DFT results

Ge$_2$C$_3$ (space group Imma) was studied in rVV10, where its calculated E$_g$ equals 0.00 eV. Experiment gives LuCoC2 (Amm2) a band gap of 0 eV (a metal, no gap). Within AM05, lutetium cobalt carbide (LuCoC$_2$) (space group P4/nmm) is found to have a calculated E$_g$ of 0.00 eV. In the lab, Sn (α, Fd-3m) shows a band gap of 0.0 eV (300 K). tin (space group C2/m) was studied in r2SCAN, where its calculated E$_g$ equals 0.00 eV. Within PBEsol+DMFT, Mg$_2$HfZrRh$_2$Ga$_2$ (space group P-4m2) (P-4m2 chemical order, 67% hetero-pairs) is found to have a calculated E$_g$ of 0.00 eV. Within r2SCAN, AgBC$_4$PN$_3$ (space group R3m) ([11-20] axis strained uniaxially by -1.2%) is found to have a calculated E$_g$ of 3.99 eV. Within r²SCAN+D3(BJ), C$_{17}$H$_{22}$O$_5$S (space group P1) (at a pressure of 3 GPa) is found to have a calculated E$_g$ of 3.43 eV. Within LDA, zirconium nickel sulfide (Zr$_2$NiS$_4$) (space group Cm) ([010] axis strained uniaxially by -3%) is found to have a calculated E$_g$ of 0.00 eV. Within HLE17, XeBr$_4$ (space group I4/m) (at a pressure of 4 GPa) is found to have a calculated E$_g$ of 0.61 eV. In experiments on unstrained Nb3Sn (A15, Pm-3n), the band gap is 0 eV (a metal, no gap). A15 triniobium tin (space group Pm-3n) (ε$_{biax}$ = +3% in the (001) plane, all other strains zero) was studied in WC, where its calculated E$_g$ equals 0.00 eV. Within HSE06+D3, InGaTeS (space group Pm) (Pm order with 100% unlike pairs) is found to have a calculated E$_g$ of 1.19 eV. InSnS3 (space group C2/m) was studied in TASK, where its calculated E$_g$ equals 1.42 eV. Within AM05, Ni3Sb2 (space group Ibam) is found to have a calculated E$_g$ of 0.00 eV. nickel platinum oxide (NiPtO$_4$) (space group P-3m1) ([0001] axis strained uniaxially by -1%) was studied in SCAN0, where its calculated E$_g$ equals 2.20 eV. LuMgF5 (space group C2/c) was studied in r2SCAN, where its calculated E$_g$ equals 7.33 eV. In the lab, Bi2Se3 (tetradymite type, R-3m) shows a band gap of 0.28 eV. Within sX-LDA, Bi2Se3 (space group C2/m) is found to have a calculated E$_g$ of 0.76 eV. Measurements on PdSi (B31, Pnma) at ambient pressure find a band gap of 0 eV (a metal, no gap). MnP-type PdSi (space group Pnma) (at 3 GPa) was studied in OFR2, where its calculated E$_g$ equals 0.00 eV. Experiment gives ZnSiP2 (I-42d) a band gap of 2.07 eV (experimental pseudodirect gap quoted from Landolt-Börnstein). ZnSiP2 (space group Pna21) was studied in r2SCAN, where its calculated E$_g$ equals 1.76 eV. antiperovskite Ti$_3$InN ([001] axis strained uniaxially by -0.8%) was studied in LDA, where its calculated E$_g$ equals 0.00 eV. Within r2SCAN, TiNb3CN3 (space group R3m) (-4.5% biaxial strain in the (10-10) plane, other dimensions held) is found to have a calculated E$_g$ of 0.00 eV. Hg5SSeTe3 (space group R3m) (+1.6% biaxial strain in the (0001) plane, other dimensions held) was studied in SOGGA, where its calculated E$_g$ equals 0.00 eV. Co2Pt2Fe (space group Imm2) was studied in r2SCAN, where its calculated E$_g$ equals 0.00 eV. the Ru-Ni-Al compound RuNiAl (space group P3m1) (lattice parameters set to CoNiAl values) was studied in PBEsol, where its calculated E$_g$ equals 0.00 eV. sodium copper iodide (NaCuI$_6$) (space group P-1) (lattice parameters set to NaAuI$_6$ values) was studied in r²SCAN+SOC, where its calculated E$_g$ equals 0.36 eV. Within PBEsol, the Mg-Ga-Sn compound Mg$_4$GaSn$_5$ (space group P4/mmm) is found to have a calculated E$_g$ of 0.00 eV.